Simulation summary

| crystal | space group | method | result | measured |
|---|---|---|---|---|
| NiCa₂N₂ | I4/mmm, No. 139 | HSE | calculated energy gap 2.42 eV | - |
| BiSBr | Pnma, No. 62 | HSE | calculated minimum vertical gap between the valence and conduction bands 2.67 eV; calculated electronic band gap Eg with SOC included 1.90 eV; calculated min. direct gap (incl. SOC) 1.91 eV | band gap = 1.95 eV (experimental value quoted from Springer Materials); BiSBr (Pnma): smallest direct gap = 1.97 eV (nanostructure, diffuse reflectance) |
| TaPaNa₂N₄ | P2/m, No. 10 | r²SCAN | mean Na Bader volume 8.5 Å3; mean Pa Bader volume 16.4 Å3; mean Ta Bader volume 10.6 Å3; mean N Bader volume 16.3 Å3 | - |
| Li₄Mn₃FeB₄O₁₂ | P1, No. 1 | r²SCAN+U | calculated energy gap 3.29 eV | - |
| Al₃RuSc₂ | R3̄m, No. 166 | r²SCAN | number of 3d electrons per scandium atom in filled states 1.8; occupied Sc 3d band centre relative to EF -1.69 eV; number of 4d electrons per ruthenium atom in filled states 7.6; occupied Ru 4d band centre relative to EF -2.23 eV; number of 3p electrons per aluminum atom in filled states 2.4; occupied Al 3p band centre relative to EF -3.17 eV | - |
| Ga₂Ba₅Ge | I4/mcm, No. 140 | r²SCAN | formation enthalpy -0.46 eV atom⁻¹ | - |
| Rh₄Sr₃As₄ | I4̄3m, No. 217 | r²SCAN | formation enthalpy -0.87 eV atom⁻¹ | - |
| SnGa₄Zn | P6/mmm, No. 191 | r²SCAN | spectral width of the hyperbolic regime 0.00 eV; average interband ε₂ between 800 and 2500 nm 118 | - |
| PuKRb₂F₆ | P2₁/c, No. 14 | r²SCAN+U | K quadrupolar coupling magnitude 1.36 MHz; highest ν_NQR(K) 0.690 MHz | - |
| Ca7NiIr2O12 | R32 | r²SCAN+U | volume 12.4 A^3/atom | - |
| InNiLa₂O₆ | P2₁/c, No. 14 | HSE | calculated minimum vertical gap between the valence and conduction bands 2.19 eV | - |
| La2CoCuC | P4/mmm | r²SCAN | spectral width of the hyperbolic regime 0.00 eV; average interband ε₂ between 800 and 2500 nm 28 | - |
| PdRhIrS4 | Imma | r²SCAN | 400–700 nm absorption cross section per volume of a sphere in water in the small-particle limit 13 μm²/μm³; 700–1350 nm absorption cross section per volume of a sphere in water in the small-particle limit 8.8 μm²/μm³ | - |
| Be₂KCsCl₆ | C2/c, No. 15 | r²SCAN+rVV10 | me* 0.52 m₀ | - |
| K2OsCdH6 | P-3m1 | r²SCAN | me* 0.92 m₀ | - |
| AcGeSbO₆ | P3̄1c, No. 163 | r²SCAN | zz component of the Ac electric-field-gradient tensor in its principal axis system -29.8 ×10²¹ V/m²; quadrupole asymmetry parameter for actinium 0.00; zz component of the Ge electric-field-gradient tensor in its principal axis system 0.62 ×10²¹ V/m²; quadrupole asymmetry parameter for germanium 0.00; Ge quadrupolar coupling magnitude 2.92 MHz; highest ν_NQR(Ge) 0.487 MHz | - |